First-principles data

compound; symmetry; system; theory; result; experiment
tetragonal O5SnW; No. 107; external pressure of 5 GPa; PBEsol; volume 17.9 Å^3/atom; -
cubic CuInIr4O8; No. 216; -; MACE-MPA-0 (machine-learned potential); bulk modulus K 133 GPa; -
sinoite (disilicon dinitride oxide); -; -3.6% biaxial (010) strain at constant perpendicular cell length; PBEsol; "strain energy E_s 32.61 meV per atom; average in-plane stress (tensile positive) -11.91 GPa"; -
rhombohedral ordered In1.5Ga0.5S3; No. 146; -; PBE; "a-axis length 6.552 Å; lattice constant c 17.61 Å; density 4.617 g/cm^3; average nearest-neighbour interatomic distance 2.525 Å; minimum first-shell distance around Ga 2.449 Å; distance from Ga to its farthest first-shell neighbor 2.584 Å"; -
cubic LaNbO6RbTi; No. 216; lattice parameters set to KLaTiNbO6 values; PBEsol; "average nearest-neighbour interatomic distance 2.125 Å; Rb-site bond length averaged over the 12 nearest neighbours 2.788 Å"; -
rhombohedral ordered AlP0.75As0.25; No. 160; +2.25% shear deformation between [1-100] and [0001]; PBE; lowest q = 0 optical phonon frequency ν_opt (minus sign if imaginary) 68.92 cm⁻¹; -
RuNiSi4; R-3m; at 3 GPa; PBEsol; DOS within ~0.2 eV of E_F 0.342 states/eV per atom; -
Ni; Fm-3m; -; PBEsol; "DOS within ~0.2 eV of E_F 1.717 states/eV per atom; mean Fermi speed 2.781 10⁵ m/s; spin polarization near the Fermi level -79.17 %; largest local magnetic moment (spin contribution) 0.656 Bohr magnetons"; ordered moment 0.6 μB (for Ni, reduced to saturation at 0 K)